## Zn2Si3O8 [C2/m, No. 12], neutral O vacancy (VO) (next to 1 Si), 39-atom supercell
r2SCAN+rVV10 results
calculated maximum gap around the Fermi energy: 3.465 eV
calculated energy gap between occupied and unoccupied states: 3.465 eV

## ilmenite-type calcium stannate, substitutional Co on the Sn site (CoSn), on 1 of 8 sublattice sites
HSE06 results
calculated maximum gap around the Fermi energy: 2.528 eV
calculated energy gap between occupied and unoccupied states: 2.528 eV
M_tot per cell: 5 μB
largest local magnetic moment (spin contribution): 3.352 μB
experiment: undoped CaSnO3 (R-3): band gap = 4.4 eV (powder, optical absorption)

## AgRbCsSb [P21/m, No. 11], neutral Rb vacancy (VRb), 32-atom supercell
r²SCAN results
calculated maximum gap around the Fermi energy: 1.350 eV
calculated energy gap between occupied and unoccupied states: 0.000 eV

## MgTa2S4 [Imm2], N substituting for S (4-fold site), 1 in 20
HSE06 results
calculated maximum gap around the Fermi energy: 0.402 eV
calculated energy gap between occupied and unoccupied states: 0.000 eV

## ScBiSb2Se6, neutral Sb vacancy (6-fold site) in a sheet, 20-atom cell
HSE06 results
calculated maximum gap around the Fermi energy: 1.160 eV
calculated energy gap between occupied and unoccupied states: 0.000 eV

## Sr2SiS4 [Ama2, No. 40], neutral S vacancy (VS) (3-fold site), 28-atom supercell
r²SCAN results
calculated maximum gap around the Fermi energy: 2.590 eV
calculated energy gap between occupied and unoccupied states: 2.590 eV
experiment: Sr2SiS4 (P21/m): optical gap = 4.35 eV (roughly, the onset of absorption, at an unstated temperature, by diffuse reflectance, on a powder)

## Rb3RhF6 [P-1]
DD-RSH-CAM results
calculated maximum gap around the Fermi energy: 9.711 eV
calculated energy gap between occupied and unoccupied states: 9.711 eV

## ordered InSe0.75S0.25 [P-6m2, No. 187], substitutional Bi on the Se site (BiSe) (site 2 of 3), on 1 of 18 sublattice sites
HSE06+D3(BJ) results
calculated maximum gap around the Fermi energy: 0.944 eV
calculated energy gap between occupied and unoccupied states: 0.000 eV

## V2O3F3 [P1, No. 1], substitutional Nb on the vanadium site (Nb_V) (site 1 of 4), on 1 of 12 sublattice sites
HSE06 results
remark: doubtful
calculated maximum gap around the Fermi energy: 3.065 eV

## Si2C3 [Cm, No. 8], substitutional Ge on the C site (GeC) (site 6 of 6), on 1 of 30 sublattice sites
DSH results
calculated maximum gap around the Fermi energy: 1.623 eV
calculated energy gap between occupied and unoccupied states: 1.623 eV

## ZnCu2GeTe4 [I-4, No. 82], substitutional B on the Ge site (BGe), on 1 of 4 sublattice sites
N12 results
calculated maximum gap around the Fermi energy: 0.378 eV
calculated energy gap between occupied and unoccupied states: 0.000 eV

## Cr5TlS8 [C2/m, No. 12], neutral S vacancy (VS) (site 2 of 4), 28-atom supercell
B3LYP results
remark: not the ground state; doubtful: the k-mesh, or the interpolation on it, may be too coarse
calculated maximum gap around the Fermi energy: 0.677 eV
calculated energy gap between occupied and unoccupied states: 0.677 eV